Cd2AsCl (R3m) | GGA-PBEsol | calculated bandgap 0.00 eV
In2S3 (R-3c), (10-11) surface, 8.2 Å film | HSE06@PBE | calculated bandgap 2.21 eV; vs experimental value: bulk In2S3 (β, I41/amd): band gap 2.0 eV
β-elemental tin, (100) slab, 5.9 Å film | GGA-PBE | calculated bandgap 0.00 eV; vs experimental value: bulk Sn (I41/amd): band gap 0 eV (a metal, no gap)
magnesium cadmium zinc oxide (MgCdZn2O4) (P3m1) | HSE06@PBE | calculated bandgap 2.03 eV
WSSe (R3m), ultrathin sheet, 2 layers | HSE06@PBE | calculated bandgap 1.56 eV; vs experimental value: WSSe (R3m): optical gap 1.77 eV (film, 1 layer, 295 K, micro-photoluminescence peak)
rock-salt barium monosulfide | HSE06 | calculated bandgap 3.09 eV; vs experimental value: band gap 3.8 eV (rock salt, indirect)
MgO (Fm-3m) | LDA | calculated bandgap 4.65 eV; vs experimental value: band gap 7.83 eV
tantalum ruthenium nitride (TaRuN) (P4/nmm) | r²SCAN | calculated bandgap 0.00 eV
β-PbO (Pbcm), sheet, 2 layers | HSE03 | calculated bandgap 3.13 eV; vs experimental value: bulk PbO (orthorhombic, Pbcm): band gap 2.7 eV (indirect)
magnesium zinc oxide (MgZnO2) (P4/mmm), (110) slab, 8.6 Å film | HSE06 | calculated bandgap 2.77 eV; vs experimental value: Mg0.5Zn0.5O (alloy): band gap 4.5 eV (film)
matlockite-type BaFI, (100) slab, 9.2 Å film | HSE06@PBE | calculated bandgap 4.59 eV
Mg4I5Br3 (Cm) | PBE0@PBE | calculated bandgap 5.37 eV
intermetallic V2RuFe (P4/mmm), (110) slab, 4.1 Å film | GGA-PBEsol (remark: doubtful) | calculated bandgap 0.00 eV
Ti2Mo3 (C2/m), (100) surface, 6.3 Å film | RPBE | calculated bandgap 0.00 eV
hexagonal zinc monoselenide, (10-10) slab, 14.0 Å film | HSE06+D3(BJ) | calculated bandgap 2.61 eV; vs experimental value: bulk ZnSe (wurtzite, P63mc): band gap 2.8 eV
SnGe2SeTe2 (P3m1) | LDA | calculated bandgap 0.29 eV
half-Heusler ZrCoSb | GGA-PBEsol | calculated bandgap 1.10 eV
rock-salt MgS (Fm-3m), (001) surface, 15.5 Å film | HSE06@PBE | calculated bandgap 3.89 eV
indium aluminum nitride (InAlN2) (Pna21), (100) slab, 5.8 Å film | HSE06@PBE | calculated bandgap 2.26 eV; vs experimental value: Al0.5In0.5N (alloy, wurtzite, P63mc): optical gap 2.56 eV (film, sputtered on sapphire, degenerate n-type 10^20-10^21 cm-3, Burstein-Moss shifted)
intermetallic CaBi2 (Cmcm) | GGA-PBE | calculated bandgap 0.00 eV; vs experimental value: band gap 0 eV (a metal, no gap)
wurtzite cadmium(II) telluride | HSE06 | calculated bandgap 1.58 eV; vs experimental value: CdTe (P63mc): band gap 1.47 eV (film, UV-Vis absorption)
strontium gallium tantalate (P4/mcc) | r²SCAN | calculated bandgap 3.67 eV
cubic strontium hafnium oxide | vdW-DF-cx | calculated bandgap 3.68 eV; vs experimental value: band gap 6.1 eV (cubic perovskite)
LiCrPBr (P3m1) | HSEsol | calculated bandgap 1.32 eV